Simulation summary

Crystal & Space group & Case & Functional & Remark & Result & lab value \\
\hline
RbCa4AsO3 & P-6m2 & - & MACE-MPA-0 (machine-learned potential) & - & shear modulus (Hill average) 12.36 GPa; Young's modulus (Hill average) 32.89 GPa; elastic constant C11 85.99 GPa; elastic constant C12 53.98 GPa; elastic constant C13 11.31 GPa; elastic constant C33 29.74 GPa & - \\
ferroelectric orthorhombic hafnium dioxide & - & +3% biaxial strain in the (001) plane & PBEsol & - & static dielectric constant 25.4 & HfO2 (orthorhombic ferroelectric, Pca21): static permittivity 30 (approximate value, polycrystalline film) \\
Al$_{2}$LaO$_{6}$Y & No. 155 & +1.2% biaxial strain in the (0001) plane & HSE06@PBE & - & calculated smallest direct gap 6.755 eV & - \\
BaPt$_{2}$Te$_{3}$ & No. 92 & - & PBE & doubtful & hole mass (harmonic mean over directions) 0.549 m_e & - \\
ordered Mg$_{0.2}$Zn$_{0.8}$O & No. 156 & P3m1 order with 20% unlike pairs & PBEsol & - & volume 11.9 Å³ per atom & - \\
AsGa$_{3}$P$_{2}$ & No. 156 & - & PBE+D3(BJ) & doubtful & mean electronic relative permittivity 11.39 & - \\
Co$_{7}$Fe$_{2}$Pd & No. 156 & - & PET-OMat-S (machine-learned potential) & - & lowest optical phonon at the zone centre (negative if imaginary) 29.80 cm⁻¹ & - \\
wurtzite boron nitride & - & -1.2% uniaxial strain along [1-100] & PBE & - & mean electron effective mass 0.42 electron masses & - \\
CdMgO$_{6}$Sn$_{2}$ & No. 146 & - & PBEsol+D3 & - & mean electron effective mass 0.22 electron masses & - \\
Ba3Sn2 & P43212 & -1% uniaxial strain along [001] & PBEsol & - & volume 37.9 Å³ per atom & - \\
Br$_{2}$FNa & No. 123 & - & LDA & - & density 3.838 g/cm³; mean distance to the nearest neighbour 2.391 Å; lattice constant a 3.486 Å; lattice constant c 7.182 Å; mean distance from the Na site to its 4 nearest neighbours 2.465 Å & - \\
sapphire (aluminium oxide) & - & - & rigid-ion Morse (force field) & without LO-TO splitting & highest zone-center phonon frequency 926 cm⁻¹ & highest zone-centre phonon 751 cm⁻¹ (corundum, ceramic, Raman backscattering) \\